Within SevenNet-l3i5+D3(BJ) (machine-learned potential), RbAlO₂ (No. 33) ((001)-plane biaxial strain: -3%) is found to have an atomic volume of 15 Å³ per atom. When unstrained RbAlO2 (Fd-3m) is measured, the volume is 15.47 Å³/atom (diffraction).
Within PET-MAD-S 1.6+D3(BJ) (machine-learned potential), V₂O₅ (No. 2) ((100)-plane biaxial strain: +2%) is found to have an atomic volume of 13 Å³ per atom. When unstrained V2O5 (Pmmn) is measured, the volume is 12.91 Å³/atom (diffraction).